According to DFT (r2SCAN), Cu2CdGeTeS3 in Cm has a volume per atom of 22 Å^3/atom. According to DFT (r2SCAN), AcGe2 in P6/mmm has a volume per atom of 26 Å^3/atom. At the DFT (r2SCAN) level, ScInO3 in R-3 shows a volume per atom of 12 Å^3/atom. According to DFT (r2SCAN), BaCu2O2 in I41/amd has a volume per atom of 16 Å^3/atom. When it is measured, the volume is 16.48 Å³/atom (diffraction). At the DFT (r2SCAN) level, CaW4Ru45Os6 in P-6m2 shows a volume per atom of 14 Å^3/atom. According to r2SCAN+rVV10, Cs2CaCdCl6 in Fm-3m has a volume per atom of 30 Å^3/atom. According to r2SCAN+rVV10, Cs2Ta(O2)F5 in P1 has a volume per atom of 18 Å^3/atom. According to DFT (r2SCAN), NaAg3Ti4O12 in Im-3 has a volume per atom of 11 Å^3/atom. According to DFT (r2SCAN), Sr3BiVO8 in R3m has a volume per atom of 16 Å^3/atom. At the DFT (r2SCAN) level, LaPtN in P42/mmc shows a volume per atom of 18 Å^3/atom. According to DFT (r2SCAN), SrTa2Ru3 in P4/mmm has a volume per atom of 18 Å^3/atom. According to r2SCAN+rVV10, chalcopyrite CuBTe2 has a volume per atom of 21 Å^3/atom. At the DFT (r2SCAN) level, SrNi4B in Imma shows a volume per atom of 13 Å^3/atom. At the r2SCAN+rVV10 level, WSeS in P-3m1 shows a volume per atom of 19 Å^3/atom. At the DFT (r2SCAN) level, CaSF in Cmce shows a volume per atom of 17 Å^3/atom. At the DFT (r2SCAN) level, WN2 in P6422 shows a volume per atom of 21 Å^3/atom. When WN2 (R-3m) is measured, the volume is 13.18 Å³/atom (diffraction). At the DFT (r2SCAN) level, AgV2F7 in P-1 shows a volume per atom of 15 Å^3/atom. At the r2SCAN+rVV10 level, MgAl2GeAs4 in Pmn21 shows a volume per atom of 24 Å^3/atom. According to r2SCAN+rVV10, CsAuC8 in Pmmm has a volume per atom of 14 Å^3/atom. According to DFT (r2SCAN), Y3O4F in Cmc21 has a volume per atom of 17 Å^3/atom. According to DFT (r2SCAN), Ti16Ni47 in C2/m (spin-unpolarized) has a volume per atom of 12 Å^3/atom. At the DFT (r2SCAN) level, VW8 in I4/mmm shows a volume per atom of 16 Å^3/atom. At the r2SCAN+U level, Ba2Ca2LaFe5O13 in Ima2 shows a volume per atom of 13 Å^3/atom. At the DFT (r2SCAN) level, Lu15W8TcO48 in P2 shows a volume per atom of 12 Å^3/atom. At the r2SCAN+rVV10 level, K4Ba8SbAs3O4 in Pm shows a volume per atom of 29 Å^3/atom. According to r2SCANh, tetragonal chalcocite (Cu2S) has a volume per atom of 15 Å^3/atom. In experiments on it, the volume is 15.02 Å³/atom (diffraction). According to r2SCAN+rVV10, Cs3Y6Sb2AsTe6 in P-31m has a volume per atom of 35 Å^3/atom. According to r2SCAN+rVV10, Tl4SiCS6 in P-1 has a volume per atom of 25 Å^3/atom. At the DFT (r2SCAN) level, ThMn6Pt21 in R-3 shows a volume per atom of 16 Å^3/atom. According to r2SCAN+rVV10, Co2InSe2 in I4/mmm has a volume per atom of 20 Å^3/atom. At the DFT (r2SCAN) level, GeMoO5 in P4/n shows a volume per atom of 12 Å^3/atom. According to r2SCAN+rVV10, Bi2Sn2O7 in P41212 has a volume per atom of 14 Å^3/atom.